Formula	Space group	System	Functional	Average volume per atom [A^3/atom]	measured
WTiSi2	Pmm2	+2% biaxial strain in the (001) plane	r2SCAN	15	-
LaSi2TaO8	I-4m2	at 7.5 GPa	PBEsol	11	-
21R-ZnS	R3m	started as R3m (form 1)	Stillinger-Weber (force field)	20	ZnS (10-layer polytype, P63mc): volume 19.76 Å³/atom (diffraction)
GeSc₂SeTe₃	Imm2	-	PBE	28	-
SnFeCu₂S₄	Fmm2	-	SevenNet-l3i5 (machine-learned potential)	20	SnFeCu2S4 (P-42m): volume 19.84 Å³/atom (diffraction)
CsHSO₄	P2₁/c	biaxially strained by -0.5% in the (100) plane	PBE	17	unstrained CsHSO4 (P21/c): volume 16.34 Å³/atom (diffraction)
Ga2AlP3	P3m1	-	PBEsol	20	-
rocksalt CrC	-	-	LDA	8	-
LiNaAsPN₄	I-4	uniaxial strain ε = -0.75% along [001]	PET-OMAD-S (machine-learned potential)	11	-
AuHg3	Pm-3m	-	revPBE+D3(BJ)	21	-
Co3Cu	I4/mmm	+1.6% biaxial strain in the (110) plane	PBEsol	11	-
AlGaO₃	R3	-	SevenNet-l3i5 (machine-learned potential)	10	-